Calculations on Nb$_{2}$TaNa$_{3}$O$_{9}$ in No. 164 (under 10 GPa pressure) with GGA-PBE yield a V/N of 12.0 Å^3/atom.

Calculations on SiC$_{3}$ in No. 115 (+1.5% biaxial strain parallel to (001)) with GGA-PBEsol yield a V/N of 8.1 Å^3/atom.

With MACE-MPA-0 (machine-learned potential), we obtain for Ti$_{2}$MnPbO$_{6}$ in No. 123 a V/N of 12.2 Å^3/atom.

With SevenNet-0+D3(BJ) (machine-learned potential), we obtain for MgZn2O3 in P3m1 (P3m1 order with 33% unlike pairs) a V/N of 12.1 Å^3/atom.

Calculations on Zn3PSb in Pmm2 (+1.2% biaxial strain in the (001) plane) with LDA yield a V/N of 20.3 Å^3/atom.

With MACE-MPA-0 (machine-learned potential), we obtain for ZnHg$_{2}$Te$_{3}$ in No. 44 (-2.25% strain applied along the [100] axis) a V/N of 34.1 Å^3/atom.

Calculations on PtAs$_{2}$ in No. 58 with RPBE yield a V/N of 19.6 Å^3/atom. Experimentally, PtAs2 (Pa-3) has a volume of 17.70 Å³/atom (diffraction).

With r²SCAN, we obtain for Nb$_{2}$PbBaO$_{6}$ in No. 139 a V/N of 13.6 Å^3/atom.

Calculations on ordered HgS$_{0.5}$Se$_{0.5}$ in No. 156 (+2% biaxial strain parallel to (0001)) with SevenNet-0 (machine-learned potential) yield a V/N of 29.5 Å^3/atom.

Calculations on Pt$_{2}$CeSi$_{2}$ in No. 129 with PET-OMat-S (machine-learned potential) yield a V/N of 17.8 Å^3/atom.

With GGA-PBE, we obtain for ordered BaZr$_{0.5}$Ti$_{0.5}$O$_{3}$ in No. 123 (initially P4/mmm) a V/N of 14.1 Å^3/atom.

With GGA-PBEsol, we obtain for fcc Co a V/N of 10.4 Å^3/atom. Measurements on Co (Fm-3m) find a volume of 11.13 Å³/atom (291 K, diffraction).

Calculations on ordered Ge$_{0.8}$Si$_{0.2}$ in No. 12 with PET-OMat-S (machine-learned potential) yield a V/N of 23.1 Å^3/atom.

With Tersoff (force field), we obtain for ordered Si$_{0.125}$Ge$_{0.875}$ in No. 8 (-2% biaxial strain parallel to (010)) a V/N of 21.6 Å^3/atom.

With LDA, we obtain for Pd$_{2}$LaSi$_{2}$ in No. 139 a V/N of 17.5 Å^3/atom.

With GGA-PBEsol, we obtain for CuPt-ordered Ga$_{0.5}$Al$_{0.5}$As a V/N of 23.0 Å^3/atom.